Simulation summary

monoclinic ZnCd₃Se₃Te (space group #6) (-0.8% biaxial strain in the (010) plane) was studied in DFT (r2SCAN), where its average volume per atom equals 28.5 Å³/atom. When unstrained InTe (Fm-3m) is measured, the volume is 29.22 Å³/atom (diffraction). Within DFT (r2SCAN), InTe-II (-2.4% biaxial strain in the (111) plane) is found to have an average volume per atom of 29.5 Å³/atom. Within MS0, monoclinic ScSO (space group #8) is found to have an average volume per atom of 15.7 Å³/atom. Within PET-OMat-S (machine-learned potential), VRhGe (space group F-43m) is found to have an average volume per atom of 16.2 Å³/atom. Experiment gives Zr3O (R-3c) a volume of 17.83 Å³/atom (diffraction). Within MS0, rhombohedral Zr₃O (space group #167) is found to have an average volume per atom of 18.0 Å³/atom. hexagonal Hf₂S (space group #194) (+1.5% biaxial strain in the (0001) plane) was studied in rev-vdW-DF2, where its average volume per atom equals 19.5 Å³/atom. Within PET-OMat-S+D3(BJ) (machine-learned potential), monoclinic Ga₃InTeSe₃ (space group #8) is found to have an average volume per atom of 27.2 Å³/atom. As measured, HfO2 (P21/c) has a volume of 11.53 Å³/atom (diffraction). Within AM05, HfO2 (space group Pca21) is found to have an average volume per atom of 10.9 Å³/atom. rhombohedral Ca₂PCl (space group #166) was studied in DFT (PBEsol), where its average volume per atom equals 24.6 Å³/atom. rhombohedral AlZnScO₄ (space group #160) (-2.4% uniaxial strain along [0001]) was studied in DFT (LDA), where its average volume per atom equals 10.4 Å³/atom. tetragonal AgCu₃Nb₈ (space group #107) was studied in DFT (PBEsol), where its average volume per atom equals 16.1 Å³/atom. monoclinic Ga₃InSbAs₃ (space group #6) was studied in SG4, where its average volume per atom equals 25.3 Å³/atom. When AlKO2 (Pbca) is measured, the volume is 14.35 Å³/atom (diffraction). monoclinic AlKO₂ (space group #5) was studied in vdW-DF3-opt1, where its average volume per atom equals 18.5 Å³/atom. rhombohedral PdTi₂N (space group #160) was studied in r²SCAN+rVV10, where its average volume per atom equals 12.6 Å³/atom. Within PET-MAD-S 1.6 (machine-learned potential), MgCu2ZnGa2 (space group P-3m1) is found to have an average volume per atom of 14.9 Å³/atom. tetragonal Ag₂HOCl (space group #99) was studied in HSE06+D3(BJ), where its average volume per atom equals 14.7 Å³/atom. rhombohedral InRh₂Mg (space group #166) was studied in DFT (PBEsol), where its average volume per atom equals 15.4 Å³/atom. Within DFT (r2SCAN), monoclinic Al₂Ga₂InAs₅ (space group #8) is found to have an average volume per atom of 23.8 Å³/atom. monoclinic Mg₃CaSe₄ (space group #8) (-3.6% uniaxial strain along [010]) was studied in r²SCAN+D3(BJ), where its average volume per atom equals 27.6 Å³/atom. tetragonal ScMgNO (space group #123) was studied in PET-MAD-S 1.6 (machine-learned potential), where its average volume per atom equals 10.5 Å³/atom. Ta2WVC4 (space group Amm2) was studied in DFT (r2SCAN), where its average volume per atom equals 10.7 Å³/atom. BaSr5SSe3Te2 (space group Cm) (-0.8% uniaxial strain along [100]) was studied in SOGGA, where its average volume per atom equals 31.7 Å³/atom. tetragonal HgKCsSe₂ (space group #119) was studied in DFT (PBEsol), where its average volume per atom equals 32.8 Å³/atom. Within rVV10, monoclinic ScSeF (space group #12) (+1.5% biaxial strain in the (001) plane) is found to have an average volume per atom of 18.7 Å³/atom.